In experiments on FeS (hexagonal troilite, P-62c), the band gap is 0.04 eV. At the DFT-HSE06 level, mackinawite (iron(II) sulfide) (P4/nmm, No. 129) shows a theoretical bandgap energy of 2.02 eV.
According to r²SCAN0, cubic V2FeO4 (Fd-3m, No. 227) has a theoretical bandgap energy of 3.25 eV.
At the DFT-HSE06 level, monoclinic Pu3Rb2S6 (C2/m, No. 12) shows a theoretical bandgap energy of 0.87 eV.
Measurements on CsVO3 (Pbcm) find an optical gap of 3.37 eV (powder, indirect, Tauc plot). According to G₀W₀@HSE06, CsVO3 (Pbcm) (on the r2SCAN structure) has a theoretical bandgap energy of 5.85 eV.
According to GW (G₀W₀@r²SCAN), tetragonal Hg2CuBS4 (I-4, No. 82) has a theoretical bandgap energy of 1.10 eV.
At the GW (G₀W₀@r²SCAN) level, orthorhombic TaMg2LaN4 (Pmn21, No. 31) shows a theoretical bandgap energy of 3.65 eV.
At the DFT-HSE06 level, rhombohedral Pu3ThK4S8 (R-3m, No. 166) shows a theoretical bandgap energy of 0.13 eV.
At the GW (G₀W₀@r²SCAN) level, orthorhombic CuNa2P (Cmcm, No. 63) shows a theoretical bandgap energy of 1.47 eV.
At the DFT-HSE06 level, CeMnInCl6 (P-31c) shows a theoretical bandgap energy of 4.00 eV.
In experiments on CdSb (Pbca), the band gap is 0.46 eV (298 K). According to revTPSS, orthorhombic CdSb (cadmium antimonide) (Pbca, No. 61) has a theoretical bandgap energy of 0.07 eV.
At the DFT-HSE06 level, tetragonal Na3CmF8 (I4/mmm, No. 139) shows a theoretical bandgap energy of 0.93 eV.
According to GW (G₀W₀@HSE06), monoclinic CdAg2GeTeSe3 (Cm, No. 8) has a theoretical bandgap energy of 1.05 eV.
At the DFT-HSE06 level, tetragonal Cr2AsO6 (P42/mnm, No. 136) shows a theoretical bandgap energy of 1.03 eV.
According to r²SCAN+rVV10, triclinic Y10CsC4I18 (P-1, No. 2) has a theoretical bandgap energy of 0.41 eV.
According to DFT-HSE06, trigonal BiLiKF6 (P-31c, No. 163) has a theoretical bandgap energy of 1.47 eV.
According to r²SCAN+rVV10, monoclinic Ac2Br5 (P21/m, No. 11) has a theoretical bandgap energy of 0.84 eV.
According to DFT-HSE06, monoclinic TiCr2CsO8 (C2/m, No. 12) has a theoretical bandgap energy of 0.20 eV.
According to DFT-HSE06, monoclinic NpSc2K3Se6 (C2/m, No. 12) has a theoretical bandgap energy of 1.63 eV.
According to GW (G₀W₀@r²SCAN), orthorhombic CuLaBaSeS2 (Cmcm, No. 63) has a theoretical bandgap energy of 2.48 eV.
At the GW (G₀W₀@r²SCAN) level, LiLa2NbO6 (P21/c) shows a theoretical bandgap energy of 5.43 eV.
At the DFT-HSE06 level, trigonal MnSrKBr6 (P-31c, No. 163) shows a theoretical bandgap energy of 0.67 eV.
In experiments on Zn3In2S6 (P3m1), the optical gap is 2.74 eV (extrapolated as for an indirect gap, at room temperature, by diffuse reflectance, on a powder). At the MS2 level, Zn3In2S6 (P3m1) shows a theoretical bandgap energy of 0.17 eV.
At the DFT-HSE06 level, trigonal ScMn2O6 (P-31m, No. 162) shows a theoretical bandgap energy of 0.32 eV.
At the DFT-HSE06 level, MgPtTaO6 (P42nm) shows a theoretical bandgap energy of 0.20 eV.
At the GW (G₀W₀@r²SCAN) level, rhombohedral BaIrF6 (barium hexafluoroiridate(IV)) (R-3, No. 148) shows a theoretical bandgap energy of 3.14 eV.
At the DFT-HSE06 level, monoclinic Nb4AuP2S20 (C2/c, No. 15) shows a theoretical bandgap energy of 0.32 eV.
According to G₀W₀@r²SCAN, half-Heusler NiYSb (on the r2SCAN structure) has a theoretical bandgap energy of 0.57 eV.
At the DFT-HSE06 level, CaMn5O7 (P21/m) shows a theoretical bandgap energy of 1.91 eV.
As measured, AlCuGeSe4 (tetragonal) has a band gap of 2.25 eV. At the GW (G₀W₀@r²SCAN) level, tetragonal AlCuGeSe4 (I-4, No. 82) shows a theoretical bandgap energy of 2.12 eV.
According to DFT-r2SCAN, rhombohedral KTeF6 (R-3m, No. 166) has a theoretical bandgap energy of 0.61 eV.
Experimentally, CuAlTe2 (I-42d) has a band gap of 2.06 eV (approximate). According to G₀W₀@r²SCAN, chalcopyrite copper aluminum ditelluride (on the r2SCAN+rVV10 structure) has a theoretical bandgap energy of 2.39 eV.
At the DFT-HSE06 level, monoclinic MoSr3NaO6 (C2/c, No. 15) shows a theoretical bandgap energy of 1.59 eV.